Simulation summary

Task: estimate the DFT-LDA result for MnAuNiAl (Pmmm) (remark: not the ground state).
Answer: cell volume per atom 13 Å³/atom

Q: What does MACE-MPA-0 (machine-learned potential) give for Ti6Bi2P (P-62m)?
A: The cell volume per atom is 18 Å³/atom.

Q: What does r2SCAN meta-GGA give for perovskite SrBiO3 (ε_biax = -1.5% in the (010) plane) (remark: doubtful)?
A: The reciprocal of the direction-averaged inverse hole effective mass is 0.902 m₀.

Q: What does HSE06+D3 give for C6H8N2O2 (No. 14) (ε_biax = +2% in the (010) plane)?
A: The lattice constant a is 4.172 angstrom, the lattice parameter b is 8.822 angstrom, the unit-cell edge length c is 8.960 angstrom, the crystal density is 1.448 g cm⁻³, the average distance from each atom to its closest neighbor is 1.162 angstrom and the shortest O nearest-neighbour distance is 1.286 angstrom.
Experimentally, C6H8N2O2 (P21/c) has a = 3.997, b = 8.918, c = 8.925 Å (single crystal, 173 K, single-crystal X-ray diffraction, on the paper's own axes).

Task: estimate the SCAN result for VTi2NbO8 (Cmm2) (remark: doubtful: it includes the strain energy of another functional's geometry).
Answer: formation energy from the elements -3.1 eV atom⁻¹

Task: estimate the PET-OMat-S (machine-learned potential) result for Zr2NbRh2 (No. 71).
Answer: lowest Γ-point phonon frequency excluding acoustic modes (imaginary reported as negative) 74.33 cm-1

Task: estimate the SevenNet-l3i5 (machine-learned potential) result for Ta4TiAl3 (No. 69).
Answer: G_H 31.48 GPa, VRH-averaged elastic modulus E 88.68 GPa, ν_H 0.408, longitudinal wave speed c_L in a polycrystal 4.434 km/s, aggregate shear-wave velocity V_S 1.745 km/s and Debye temperature Θ_D from the average sound velocity 228.4 K

Task: estimate the r2SCAN meta-GGA result for Au2HgSnSSe3 (No. 8).
Answer: electron band mass 0.33 m₀

Q: What does DFT (PBEsol) give for La3Ag2NiGa2Sn (Imm2)?
A: The density of states N(E) averaged over approximately E_F ± 0.4 eV is 0.679 states/eV per atom and the relative energy vs. Amm2 ordering is 4.629 meV/atom.

Q: What does PET-OMAD-S (machine-learned potential) give for SiSn (P63mc) (+1% biaxial strain in the (0001) plane)?
A: The lowest Γ-point phonon frequency excluding acoustic modes (imaginary reported as negative) is 47.66 cm-1.

Task: estimate the BLYP result for MgZn5S4Se2 (No. 156) (pressurized to 2 GPa).
Answer: electron band mass 0.17 m₀

Task: estimate the GLLB-SC result for MgGeAs2 (No. 122) (+2.4% (100) biaxial strain, out-of-plane dimension fixed).
Answer: electron band mass 0.09 m₀